DFT results

compound & symmetry & system & experiment & theory & remark & result \\
\hline
intermetallic NbRuCoGa & F-43m, No. 216 & in the unit cell of NbRuCoAl & - & DFT-PBEsol & - & bulk modulus B0 230 GPa \\
δ′-NbN & P63/mmc & at 1.5 GPa, started as NiAs type & - & WC & - & DOS within ~0.2 eV of EF 0.300 states/eV per atom; ⟨vF⟩ 4.590 10⁵ m/s \\
intermetallic TaCu2 & Immm, No. 71 & - & - & DFT-PBEsol & doubtful & DOS within ~0.2 eV of EF 0.368 states/eV per atom \\
InNbO4 & P2/c & +0.8% uniaxial strain along [100] & - & MACE-MPA-0 (machine-learned potential) & - & E_strain 0.341 meV/atom; uniaxial normal stress (compression negative) 1.086 GPa \\
rhombohedral Lu6MoO12 & - & - & - & PBEsol0 & - & atomic volume 12 Å³ per atom \\
ordered Ga0.5Al0.5Te & I4/mcm, No. 140 & - & - & DFT-HSE06 & - & theoretical bandgap energy 0.8 eV \\
C8H8O2Te2 & P-1, No. 2 & - & - & HSE06+D3 & - & theoretical minimum direct band gap 1.284 eV \\
strontium oxide (SrO2) & Pnma, No. 62 & +0.5% equibiaxial strain in (010) & - & DFT-r2SCAN & - & reciprocal of the direction-averaged inverse hole effective mass 1.666 m_e; E_strain 0.200 meV/atom; mean biaxial stress (tension positive) 0.672 GPa \\
copper zinc gallium telluride (Cu2ZnGaTe4) & C2, No. 5 & - & - & DFT-r2SCAN & - & atomic volume 27 Å³ per atom \\
intermetallic SrZn2Sn2 & P2_1/m, No. 11 & - & - & r2SCAN+SOC & - & formation energy per atom -0.4 eV atom⁻¹ \\
copper hafnium phosphide (Cu2HfP2) & P-3m1, No. 164 & -1.5% biaxial (0001) strain at constant perpendicular cell length & - & PET-OMAD-S (machine-learned potential) & - & E_strain 7.100 meV/atom; mean biaxial stress (tension positive) -5.468 GPa \\
Ag2InS2Se & Cc, No. 9 & +3% equibiaxial strain in (001) & - & DFT-PBEsol & - & atomic volume 25 Å³ per atom \\
lithium lanthanum telluride (LiLaTe2) & R-3m, No. 166 & - & - & sX-LDA & - & electron effective mass m* 0.34 m_e \\
lanthanum ruthenium boride (LaRu12B6) & R-3m, No. 166 & - & - & DFT-r2SCAN & - & atomic volume 12 Å³ per atom \\
Mn2GeBr6 & P-31m & P-31m order with 33% unlike pairs & - & DFT (LDA) & - & maximum spin magnetic moment on a single atom 4.285 μB \\
Nb3SnS5Se3 & P3m1 & at 2 GPa & - & DFT (LDA) & - & DOS within ~0.4 eV of EF 0.500 states/eV per atom \\
gadolinium indium selenide (GdInSe2) & R-3m, No. 166 & - & - & DFT-r2SCAN & - & net magnetization 1.8 μB/atom \\
AlCo2Rh2Ti2Zn & P-4m2, No. 115 & P-4m2 configuration, 67% heteroatomic pairs & - & MS-B86bl & doubtful: it includes the strain energy of another functional's geometry & configurational energy relative to the ordered P-4m2 structure containing 100% unlike pairs 64.42 meV/atom \\
wolframite NiO4W & - & 90-degree spiral spin configuration & NiO4W (P2/c): optical gap = 3.0 eV (from a Tauc plot that assumes an indirect gap, at room temperature, by optical absorption, on a platelet of compacted powder) & PBEsol+U & - & theoretical bandgap energy 2.8 eV \\
barium chromium vanadium oxide (BaCrV2O8) & P-3m1, No. 164 & in the unit cell of BaMoV2O8 & - & DFT-r2SCAN & - & DOS within ~0.4 eV of EF 0.282 states/eV per atom; DOS spin polarization near EF 98.51 %; maximum spin magnetic moment on a single atom 2.091 μB \\
Fe5Pt6Pd & Cmmm & spins alternating (100) planes & - & GAM & - & net magnetization 0.0 μB/atom \\
rubidium manganese vanadium fluoride (RbMnVF6) & P312, No. 149 & - & - & DFT-r2SCAN & - & maximum spin magnetic moment on a single atom 4.583 μB \\
intermetallic IrCu3Al3 & R3m, No. 160 & - & - & PET-MAD-S 1.6 (machine-learned potential) & - & bulk modulus B0 130 GPa \\
intermetallic IrMn & P4/mmm, No. 123 & +0.5% equibiaxial strain in (001) & - & DFT-PBEsol & - & strain component in the direction normal to (001) -0.398 % \\